Simulation summary

HSE06 run on CuAlTi2O6 (R3), -0.75% biaxial strain in the (0001) plane finished: calculated bandgap energy = 2.23 eV
r2SCAN run on K2Y2S3O (Pm) (remark: doubtful) finished: average electron effective mass = 0.61 m0
HSE06@PBE run on Ge2CO6 (C2) finished: calculated direct band gap = 5.798 eV
PET-MAD-S 1.6 (machine-learned potential) run on MgSnN2 (magnesium tin nitride) (P3m1) finished: GH = 63.97 GPa, Young's modulus (Voigt–Reuss–Hill average) = 164.0 GPa, C11 = 225.8 GPa, C12 = 91.24 GPa, C13 = 70.64 GPa, C33 = 214.1 GPa
PBEsol run on anti-Ruddlesden-Popper Ca4Sb2O (I4/mmm) finished: V/N = 24.9 A^3/atom [lab value: volume = 25.53 Å³/atom (diffraction)]
r²SCAN+D3(BJ)-ATM run on ZrSi3O8 (P2/m) finished: V/N = 8.9 A^3/atom
SevenNet-0 (machine-learned potential) run on VNbSi4 (C2/m) finished: GH = 61.19 GPa, Young's modulus (Voigt–Reuss–Hill average) = 164.5 GPa, polycrystalline Poisson's ratio ν (Hill average) = 0.344, vL (polycrystal) = 7.108 km s⁻¹, shear sound speed (polycrystalline) = 3.465 km s⁻¹, Debye characteristic temperature from elastic data = 481.9 K
LDA run on AuAg (P-6m2) finished: Debye characteristic temperature from elastic data = 202.8 K
HSE06@PBE run on wurtzite magnesium telluride, -1.5% biaxial strain in the (0001) plane finished: calculated direct band gap = 3.287 eV [lab value: unstrained MgTe (β, wurtzite, P63mc): band gap = 3.49 eV (direct)]
MACE-MPA-0 (machine-learned potential) run on CsOs2O6 (Fd-3m) finished: V/N = 15.1 A^3/atom
PBEsol run on Rh2O3(II)-type indium oxide finished: lowest zone-centre optic mode frequency (negative when imaginary) = 92.23 cm⁻¹
LAK run on HfTi2SiO8 (Pmmm), at 2.5 GPa finished: calculated direct band gap = 1.778 eV
PET-OMat-S (machine-learned potential) run on silver subfluoride (Ag2F) (remark: without LO-TO splitting) finished: top zone-centre optical mode = 230 cm⁻¹
mBJ run on AlScFe2O6 (R3) (remark: doubtful) finished: hole conductivity effective mass (directional harmonic mean) = 4.553 m0
PBEsol run on C11b Hf2Cu, +1.2% uniaxial strain along [001] finished: average transverse strain = -0.418 %
MACE-MPA-0 (machine-learned potential) run on Bi2O2Se (I4/mmm), +1.6% biaxial strain in the (001) plane, other dimensions held (remark: without LO-TO splitting) finished: top zone-centre optical mode = 398 cm⁻¹